{"compound": "Ca2PtGe2Si", "space_group": "Fmmm", "method": "DFT (r2SCAN)", "ω_p [eV]": 3.24, "v_F,rms [×10⁵ m/s]": 5.16, "figure of merit ρ_0λ [×10⁻¹⁶ Ω m²]": 25.3, "plasma frequency along the direction where it is lowest [eV]": 2.37, "ħω_p (max) [eV]": 3.87, "product of resistivity and electron mean free path along the most favourable axis [×10⁻¹⁶ Ω m²]": 17.7}
{"compound": "Mo5B2P", "space_group": "I4/mcm", "method": "DFT (r2SCAN)", "d_NN(B–B) [angstrom]": 2.00, "minimum Mo–B interatomic distance [angstrom]": 2.32, "minimum Mo–P interatomic distance [angstrom]": 2.54}
{"compound": "Ag3SiTe4", "space_group": "I-42m", "method": "r²SCAN+rVV10", "color coordinate L*": 56, "redness (a*)": 3, "b* value": -3, "chroma (C*_ab)": 4}
{"compound": "tetragonal potassium hydrogen difluoride", "method": "DFT (r2SCAN)", "distance to the convex hull [meV/atom]": 0.0, "atomisation energy per atom [eV atom⁻¹]": 3.66, "density [g/cm3]": 2.45, "measured": "density 2.37 g/cm³ (α, relative density)"}
{"compound": "GaCrTe3", "space_group": "Pnma", "method": "r²SCAN+rVV10", "electron occupation of the 4s subshell per gallium atom": 1.1, "occupied Ga 4s band center relative to the valence band maximum [eV]": -7.36, "electron occupation of the 4p subshell per gallium atom": 1.9, "electron occupation of the 3d subshell per chromium atom": 4.8, "occupied Cr 3d band center relative to the valence band maximum [eV]": -2.28, "electron occupation of the 5s subshell per tellurium atom": 1.7}
{"compound": "LuCuGa2", "space_group": "Cmcm", "method": "DFT (r2SCAN)", "E_f [eV atom⁻¹]": -0.52}
{"compound": "chopinite trimagnesium phosphate", "space_group": "P2_1/c", "method": "DFT (r2SCAN)", "B_0 [GPa]": 93, "measured": "bulk modulus 81.6 GPa (chopinite (Mg-sarcopside), Mg3(PO4)2-II, powder, 300 K, synchrotron energy-dispersive XRD)"}
{"compound": "intermetallic Sc4RhCu2Zn", "space_group": "R-3m", "method": "DFT (r2SCAN)", "optical dielectric constant (real part, 633 nm)": -1.8, "imaginary part of the dielectric function at 633 nm": 10}